{"compound": "Cu2AlBSe4", "space_group": "Ama2", "method": "r²SCAN", "computed smallest direct gap [eV]": 0.464}
{"compound": "Rh4Ni", "space_group": "No. 166", "method": "HSEsol", "computed band gap [eV]": 0.00}
{"compound": "cotunnite-type magnesium hydride", "method": "HSE", "computed smallest direct gap [eV]": 4.357}
{"compound": "BI3", "space_group": "P63/m", "system": "at 8 GPa", "method": "DFT-LDA", "volume [Å³ per atom]": 25.8, "observed": "BI3 (P63/m) at ambient pressure: volume = 38.48 Å³/atom (diffraction)"}
{"compound": "4H-germanium", "method": "SOGGA", "volume [Å³ per atom]": 22.5, "observed": "Ge (Fd-3m): volume = 22.64 Å³/atom (298 K, diffraction)"}
{"compound": "FeCl2F6", "space_group": "No. 148", "method": "PBEsol+SOC", "density of states within about 0.2 eV of the Fermi level [states/eV per atom]": 0.554, "largest spin moment on one atom [μB]": 2.240, "largest orbital moment on one atom, in size [μB]": 0.112}
{"compound": "Zr8CuNiGa2", "space_group": "No. 89", "method": "v2-sregTM", "density of states within about 0.4 eV of the Fermi level [states/eV per atom]": 1.245}
{"compound": "Mg4SSe2Te", "space_group": "No. 21", "system": "uniaxial [001] strain of -1.6%", "method": "TASK", "computed smallest direct gap [eV]": 4.350}